GeHfO3 (space group Amm2) by GGA-PBEsol -> atomic volume 13.8 Å^3/atom
CsCuO2 (space group Cmcm), -1.5% equibiaxial strain in (001) by PET-MAD-S 1.6 (machine-learned potential) -> atomic volume 21.2 Å^3/atom; vs experimental value: unstrained CsCuO2 (Cmcm): volume 21.59 Å³/atom (diffraction)